1. ZrCs2F6 (space group #164), (10-10) slab, 10.7 Å slab: HSE06@PBE computed smallest direct gap 8.494 eV
2. beta-TeO2: r2SCAN meta-GGA computed smallest direct gap 2.397 eV [experiment: optical gap = 3.7 eV (optical absorption)]
3. Al2ZnP2I2 (space group #42), nanosheet, N = 2 layers: HSE06 hybrid DFT computed smallest direct gap 2.144 eV
4. ZrNa4CO6 (space group #5), (100) slab, 4.7 Å slab: DFT (PBE) computed smallest direct gap 2.663 eV
5. LiGe2N3 (space group #36), (110) slab, 9.6 Å slab: HSE06+D3(BJ) computed smallest direct gap 3.865 eV [experiment: bulk LiGe2N3 (Cmc21): band gap = 4.16 eV]
6. 4H-C, (0001) slab, slab thickness 4.1 Å, H-passivated: HSEsol computed smallest direct gap 3.877 eV [experiment: bulk C (diamond, Fd-3m): smallest direct gap = 7.3 eV]
7. LiZnN (space group F-43m), (110) surface, 7.0 Å film: HSE06@PBE computed smallest direct gap 1.469 eV [experiment: bulk LiZnN (F-43m): band gap = 1.98 eV (photoacoustic spectroscopy)]
8. B1 PbSe, (001) slab, 15.5 Å slab: r2SCAN meta-GGA computed smallest direct gap 1.049 eV [experiment: bulk PbSe (rocksalt, Fm-3m): smallest direct gap = 0.29 eV (300 K, direct)]
9. ordered In0.5Ga0.5N (space group #8), (010) slab, 8.4 Å slab: SCAN computed smallest direct gap 1.022 eV [experiment: In0.5Ga0.5N (alloy, wurtzite, P63mc): band gap = 1.75 eV (film, 295 K, optical absorption)]
10. SnO (space group Pmn21), sheet, 1 layer: optB88-vdW computed smallest direct gap 2.573 eV [experiment: bulk SnO (P4/nmm): smallest direct gap = 2.27 eV]
11. HfO2 (space group P42/nmc), (100) surface, 12.4 Å film: DFT (PBE) computed smallest direct gap 3.629 eV [experiment: bulk HfO2 (monoclinic, P21/c): smallest direct gap = 5.61 eV (powder, 300 K, diffuse reflectance)]
12. SnSSe (space group #74), (110) slab, 8.0 Å slab: DFT (PBEsol) computed smallest direct gap 0.682 eV
13. thortveitite-type V2Cd2O7: B3LYP computed smallest direct gap 4.432 eV
14. double perovskite TiLa2MgO6, (010) slab, 11.1 Å slab: DFT (PBEsol) computed smallest direct gap 3.055 eV
15. WSSe (space group #8): HSE06@PBE computed smallest direct gap 1.896 eV [experiment: WSSe (alloy, P63/mmc): optical gap = 1.77 eV (1 layer, micro-photoluminescence peak)]
16. NbNaO2 (space group #194), (11-20) slab, 4.5 Å slab: revPBE (remark: doubtful: the gap is so narrow that the bands may be crossed or inverted) computed smallest direct gap 0.044 eV